Calculated properties

r2SCAN meta-GGA gives tetragonal SnZr₂O₂ (I4/mmm, no. 139) a net magnetization of 0.00 μB per atom. r2SCAN meta-GGA predicts that tetragonal Ti₄ON₄ (I4/m, no. 87) has a density ρ of 4.84 g/cc, an E_compound − E_competing phases of 28 meV atom⁻¹, an atomisation energy per atom of 6.60 eV/atom and a N(EF) of 0.25 per eV per atom. r2SCAN meta-GGA predicts that trigonal Sn₅C (P3̄m1, no. 164) has a density ρ of 5.14 g/cc, an E_compound − E_competing phases of 90 meV atom⁻¹, an atomisation energy per atom of 3.90 eV/atom and a N(EF) of 0.17 per eV per atom. r2SCAN meta-GGA predicts that tetragonal GaFe₈Ge (P4/m, no. 83) has a net magnetization of 2.07 μB per atom. r²SCAN+rVV10 predicts that monoclinic Ga₂ZnSe₄ (P2₁/m, no. 11) has a volume per atom of 23.3 Å3/atom. r2SCAN meta-GGA predicts that monoclinic V₂OS₃ (P2₁/m, no. 11) has a ΔEf of -1.38 eV/atom. r2SCAN meta-GGA predicts that tetragonal Mn₃CaGe (I4/mmm, no. 139) has a volume per atom of 19.0 Å3/atom. r2SCAN meta-GGA predicts that VTc (Pm-3m) has a volume per atom of 13.6 Å3/atom. Experiment gives it a volume of 13.84 Å³/atom (diffraction). r2SCAN meta-GGA predicts that Li14MgNi3N6 (P31m) has a ΔEf of -0.41 eV/atom. PBEsol+DMFT at 600 K with a fixed double counting gives tetragonal FeNbGe (P4/nmm, no. 129) (double counting: fixed, bands: pbesol, kelvin: 600) a magnetic-ion character at the poorer band edge in DMFT, set to 0 if gapless or if a wide band determines the gap of 0.00 %. r²SCAN+rVV10 predicts that orthorhombic TaFe₃Se₅ (Pmm2, no. 25) has a volume per atom of 18.4 Å3/atom. r2SCAN meta-GGA predicts that hexagonal Ga₂Ni₃Ge (P6/mmm, no. 191) has a density ρ of 7.75 g/cc, an E_compound − E_competing phases of 40 meV atom⁻¹, an atomisation energy per atom of 4.24 eV/atom and a N(EF) of 0.53 per eV per atom. r2SCAN meta-GGA predicts that orthorhombic KCO₃ (P2₁2₁2, no. 18) has a volume per atom of 14.4 Å3/atom. In experiments on KCO3 (P21/c), the volume is 15.44 Å³/atom (diffraction). r²SCAN+rVV10 predicts that trigonal GeSi₂Se₆ (P3̄1m, no. 162) has a volume per atom of 22.1 Å3/atom. r2SCAN meta-GGA predicts that orthorhombic Sr₅O₃ (Cmcm, no. 63) has a ΔEf of -2.02 eV/atom. PBEsol+DMFT at 600 K, paramagnetic gives Ti7V6N13 (R-3) (double counting: following, bands: pbesol, kelvin: 600) a DMFT bandgap Eg in the PM phase of 0.0 eV.